Simulation summary

orthorhombic Pd4SnB (Cmc21) by DFT (r2SCAN) → zz component of the Sn electric-field-gradient tensor in its principal axis system 16.7 ×10²¹ V/m², asymmetry parameter η of the Sn EFG tensor 0.16, zz component of the B electric-field-gradient tensor in its principal axis system 0.41 ×10²¹ V/m², asymmetry parameter η of the B EFG tensor 0.40, absolute value of eQV_zz/h at the boron nucleus 0.405 MHz, highest ν_NQR(B) 0.208 MHz
monoclinic CaZnBi (C2/m) by r2SCAN+rVV10 → absolute value of eQV_zz/h at the zinc nucleus 15.7 MHz, highest ν_NQR(Zn) 4.30 MHz, zz component of the Bi electric-field-gradient tensor in its principal axis system 12.4 ×10²¹ V/m², asymmetry parameter η of the Bi EFG tensor 0.45, absolute value of eQV_zz/h at the bismuth nucleus 127 MHz, highest ν_NQR(Bi) 20.8 MHz
monoclinic NaAc2MnO6 (P21/c) by r2SCAN+U → Fermi-level DOS projected onto Mn 3d orbitals (per eV per Mn atom) 0.50, Fermi-level DOS projected onto Ac 6d orbitals (per eV per Ac atom) 0.053, Fermi-level DOS projected onto Ac 5f orbitals (per eV per Ac atom) 0.056, Fermi-level DOS projected onto O 2p orbitals (per eV per O atom) 0.92
tetragonal Ba3Sc2O6 (I4/mmm) by DFT (r2SCAN) → effective mass of electrons 1.10 m0
Sr2Cu3 (Cmcm) by DFT (r2SCAN) → shear modulus 18.4 GPa, E 46.7 GPa, Poisson's ratio 0.27, density 4.92 g/cm3, bulk modulus of elasticity 31.8 GPa, A^U 0.80
orthorhombic Ni2RhPt3 (Cmmm) by DFT (r2SCAN) → electronic density of states N(EF) with SO coupling 1.08 per eV per atom, cohesive energy including spin-orbit coupling 5.06 eV atom⁻¹
triclinic Ba4FePu3O12 (P-1) by r2SCAN+U → distance between the nearest plutonium and oxygen atoms 2.05 angstrom, distance between the nearest iron and oxygen atoms 2.06 angstrom, distance between the nearest barium and oxygen atoms 2.78 angstrom
triclinic SeAtCl (P1) by r2SCAN+rVV10 → formation enthalpy -0.18 eV atom⁻¹
CdSnAsP (R3m) by r2SCAN+rVV10 → ε2 at 3 eV excluding the intraband (Drude) term 8.6, ε2 at 5 eV excluding the intraband (Drude) term 14
tetragonal Cs2UIBr5 (I4mm) by r2SCAN+U → formation enthalpy -1.84 eV atom⁻¹
monoclinic yttrium diselenide (P21/c) by DFT (r2SCAN) → C11 153 GPa, C12 44.9 GPa, C13 36.6 GPa, C22 118 GPa, C23 56.6 GPa, C33 123 GPa
orthorhombic Sc2NbRu3 (Cmmm) by DFT (r2SCAN) → average Bader volume of Sc 9.8 Å^3, average Bader volume of Nb 13.3 Å^3, average Bader volume of Ru 21.2 Å^3
orthorhombic Ca3Pd4Bi8 (Pbam) by r2SCAN+rVV10 (remark: metallic, and in good metals electrons carry most of the heat) → bulk/shear modulus ratio 2.53, longitudinal wave velocity 3.05 km/s, S-wave velocity VS 1.55 km/s, average sound velocity 1.74 km/s, TD 175 K, minimum lattice thermal conductivity 0.39 W m-1 K-1
monoclinic RbKAgAs (P21/m) by r2SCAN+rVV10 → VB1–VB2 splitting 0.17 eV
pyrite-type magnesium ditelluride by r2SCAN+rVV10 → VB1–VB2 splitting 0.00 eV
Rb2AgBr3Cl (Amm2) by r2SCAN+rVV10 → formation enthalpy -1.35 eV atom⁻¹
monoclinic LaRh4O8 (C2/m) by DFT (r2SCAN) → plasma frequency ωp 0.34 eV, √⟨v_F²⟩ 0.74 ×10⁵ m/s, electrical resistivity times electron MFP 377 ×10⁻¹⁶ Ω m², minimum unscreened plasma frequency 0.16 eV, maximum plasma energy ħω_p 0.45 eV, figure of merit ρλ along the optimal transport axis 252 ×10⁻¹⁶ Ω m²
Tm2CuB4O10 (P21/c) by r2SCAN+U → cell volume per atom 8.8 A^3/atom [observed: volume 8.90 Å³/atom (diffraction)]
cubic Sc2RuAl (Fm-3m) by DFT (r2SCAN) → average Sc Bader charge 1.46 e, average Ru Bader charge -2.11 e, average Al Bader charge -0.81 e
monoclinic K3Y2InS6 (C2/m) by r2SCAN+rVV10 → formation energy relative to the convex hull 27 meV atom⁻¹, crystal binding energy relative to isolated atoms 4.54 eV atom⁻¹, density 3.34 g/cm3
triclinic C17H17N3O2 (P-1) by r2SCAN+rVV10 → distance between the nearest carbon and hydrogen atoms 1.08 angstrom, distance between the nearest oxygen and nitrogen atoms 1.22 angstrom, distance between the nearest carbon and nitrogen atoms 1.30 angstrom, C–C nearest-neighbor distance 1.36 angstrom
tetragonal FrNaS (P4/nmm) by r2SCAN+SOC → valence-band spin splitting Δv 0.00 meV, coefficient α of the SOC-induced valence-band spin splitting 0.00 eV Å, conduction-electron spin splitting 0.00 meV, spin-splitting coefficient αCB 0.00 eV Å
Ba4Nb4O11 (P4/mmm) by DFT (r2SCAN) → formation enthalpy -2.94 eV atom⁻¹
monoclinic CsRb3Ag2Sb2 (Pm) by r2SCAN+rVV10 → cell volume per atom 37.9 A^3/atom